{"compound": "BaCuBSe3", "space_group": "C2/m", "system": "(001) surface, 21.2 Å film", "method": "SCAN+rVV10", "remark": "doubtful: it includes the strain energy of another functional's geometry", "specific surface energy [J m⁻²]": 0.3}
{"compound": "BaCu2Se2", "space_group": "P-3m1", "method": "PET-MAD-S 1.6 (machine-learned potential)", "atomic volume [Å3/atom]": 23, "experiment": "BaCu2Se2 (Pnma): volume 21.78 Å³/atom (diffraction)"}
{"compound": "Ti4RhCo", "space_group": "P4/mmm", "system": "neutral Co-on-Ti antisite (next to 4 Co, 1 Rh and 9 Ti), 24-atom cell, from the pure elements", "method": "DFT (PBEsol)", "defect formation energy [eV]": 1.0}
{"compound": "TiTa3Nb2C3", "space_group": "P3m1", "system": "W substituting for Ta (site 1 of 3), 1 in 12", "method": "r2SCAN meta-GGA", "ΔE_sub [eV]": 0.6}
{"compound": "BaAu3Si", "space_group": "P21/m", "system": "As substituting for Si, 1 in 6", "method": "PET-OMAD-S (machine-learned potential)", "ΔE_sub [eV]": 0.3}
{"compound": "Mo3Cr2N5", "space_group": "P-6m2", "system": "neutral vacancy on the nitrogen sublattice (V_N) (next to 6 Cr), periodic cell with 40 atoms", "method": "r2SCAN meta-GGA", "mean density of states in a window of roughly ±0.4 eV centred on E_F [states/eV per atom]": 0.587}
{"compound": "FeIr2Pt", "space_group": "I-4m2", "method": "BLYP", "mean density of states in a window of roughly ±0.2 eV centred on E_F [states/eV per atom]": 0.993, "mean Fermi velocity ⟨v_F⟩ [10⁵ m/s]": 3.168, "spin polarisation in the vicinity of the Fermi level [%]": -14.96, "highest spin moment of any atom [μ_B]": 2.858}
{"compound": "Zr2Nb2CN", "space_group": "P4mm", "system": "vanadium-on-niobium substitution (next to 4 C and 1 N), 1 out of 8", "method": "HSE06 hybrid DFT", "mean density of states in a window of roughly ±0.4 eV centred on E_F [states/eV per atom]": 0.437}
{"compound": "CaOBr", "space_group": "C2/m", "method": "HSE06+D3", "remark": "doubtful", "effective mass of electrons [m₀]": 1.21}
{"compound": "Rb5AgSb2", "space_group": "R-3m", "system": "neutral vacancy on the antimony sublattice (V_Sb), periodic cell with 32 atoms", "method": "vdW-DF-cx", "remark": "doubtful", "theoretical largest E_g near the Fermi energy [eV]": 0.707}
{"compound": "Zr4S5SeTe2", "space_group": "Pm", "system": "isolated sheet, 2-layer", "method": "HSE06+D3(BJ)", "theoretical lowest direct band-gap energy E_dir [eV]": 0.594}
{"compound": "GdOCl", "space_group": "P4/nmm", "system": "sulfur-on-chlorine substitution (S_Cl), 1 out of 8", "method": "r2SCAN meta-GGA", "total spin magnetic moment of the cell [μ_B]": 57, "highest spin moment of any atom [μ_B]": 6.920}